Calculated properties

According to MS-PBEl, a PtCu<sub>6</sub>(10-11) slab [No. 166] (slab thickness = 10.4 Å) has a workfunction of 4.25 eV.

At the HISS level, the (100) surface of CaScTiPt2 [I-4m2] (10.9 Å film) shows a workfunction of 3.31 eV.

At the PBEsol level, a (101) film of Ca<sub>5</sub>Ag<sub>4</sub>Zn (~7 Å thick ({510} of the parent cubic lattice), outermost Ag replaced by Cu) shows a workfunction of 3.22 eV.

According to v2-sregTM, a Ca<sub>3</sub>Pt<sub>2</sub>Au(100) slab [No. 65] (slab thickness = 4.9 Å) (remark: doubtful) has a workfunction of 2.84 eV.

According to HSE06, an α-iron disilicide(101) slab (slab thickness = 9.5 Å) has a workfunction of 4.67 eV. When FeSi2 (Cmce) is measured, the work function is 4.7 eV (film, ultraviolet photoelectron spectroscopy).

At the HSE06 level, a Ti<sub>6</sub>AuGa<sub>5</sub>(001) slab [No. 71] (slab thickness = 5.9 Å) shows a workfunction of 4.04 eV.

According to r2SCAN+rVV10, a TaCo<sub>8</sub>(101) slab [No. 139] (slab thickness = 9.6 Å) has a workfunction of 4.57 eV.

According to HSE06, a Hf<sub>2</sub>AlB<sub>6</sub>(10-10) slab [No. 191] (slab thickness = 9.2 Å) has a workfunction of 4.31 eV.

According to PBEsol, the (001) surface of V7W2Mo2 [C2/m] (5.7 Å film) has a workfunction of 3.96 eV.

According to HSE06, a V<sub>5</sub>Mo<sub>2</sub>(100) slab [No. 12] (slab thickness = 13.4 Å) has a workfunction of 3.87 eV.

At the vdW-DF3-opt1 level, the (101) face of InBi (indium monobismuthide) [No. 129] (slab thickness = 6.9 Å) shows a workfunction of 4.17 eV.

At the r2SCAN level, a MgZr<sub>3</sub>Co<sub>2</sub>(110) slab [No. 123] (slab thickness = 8.6 Å) (remark: doubtful) shows a workfunction of 3.73 eV.

According to PBEsol, a MgHf<sub>5</sub>Ir<sub>6</sub>(001) slab [No. 71] (slab thickness = 13.0 Å) has a workfunction of 4.53 eV.

According to PBEsol, a (10-10) film of Sc<sub>3</sub>RuPt<sub>2</sub> (roughly 12 Å in thickness, corresponding to a {211} face of the cubic parent) has a workfunction of 3.62 eV.

According to LDA, the (001) surface of TaPt2 [I4/mmm] (8.4 Å film) has a workfunction of 5.63 eV.

At the OFR2 level, a (010) film of RuSnSe (~9 Å thick, indexed on the ordered crystal's axes, outermost Se replaced by S) shows a workfunction of 4.41 eV.

According to r2SCAN+SOC, the (110) surface of Hf2TaRu [P4/mmm] (11.3 Å film) has a workfunction of 4.29 eV.

At the vdW-DF3-opt1 level, the (100) surface of Ti2ZnAl3 [Cmmm] (7.7 Å film) shows a workfunction of 4.30 eV.

According to HSE06, a ScTiO(110) slab [No. 129] (slab thickness = 6.6 Å) has a workfunction of 3.19 eV.

At the r2SCAN level, the (100) surface of CuGe2As3 [Imm2] (5.9 Å film) shows a workfunction of 5.07 eV.

According to HSE12s, a SrCa<sub>3</sub>Zn(010) slab [No. 8] (slab thickness = 4.1 Å) has a workfunction of 2.61 eV.

At the r2SCAN level, the (100) surface of CoTi2Ge2 [P4/mbm] (6.1 Å film) shows a workfunction of 4.16 eV.

According to HSEsol+SOC, a TiTaMoRh(110) slab [No. 216] (slab thickness = 6.6 Å) has a workfunction of 4.68 eV.

At the PBEsol level, a MgTaRh<sub>2</sub>(110) slab [No. 123] (slab thickness = 4.3 Å) shows a workfunction of 4.31 eV.

According to TASK, an Au<sub>2</sub>Cu(001) slab [No. 139] (slab thickness = 17.2 Å) has a workfunction of 4.56 eV.

At the r2SCAN+SOC level, a Ca<sub>2</sub>Pd<sub>2</sub>Bi(010) slab [No. 15] (slab thickness = 8.5 Å) shows a workfunction of 3.46 eV.

At the r2SCAN+rVV10 level, the (100) surface of V7Mo2 [C2/m] (9.0 Å film) shows a workfunction of 3.93 eV.

At the BLYP level, a Hf<sub>5</sub>Mn<sub>4</sub>Ga(110) slab [No. 123] (slab thickness = 4.5 Å) shows a workfunction of 3.27 eV.

At the HSE06 level, a HfCu<sub>2</sub>Si<sub>2</sub>(100) slab [No. 139] (slab thickness = 7.4 Å) shows a workfunction of 4.75 eV.

According to r2SCAN, a La<sub>2</sub>Sc(10-10) slab [No. 155] (slab thickness = 7.1 Å) has a workfunction of 2.78 eV.

At the HSE06 level, a HfNiSi<sub>3</sub>(100) slab [No. 65] (slab thickness = 7.7 Å) shows a workfunction of 4.54 eV.

At the HSE06 level, an YCo<sub>2</sub>Ge<sub>2</sub>(100) slab [No. 129] (slab thickness = 8.0 Å) shows a workfunction of 4.10 eV.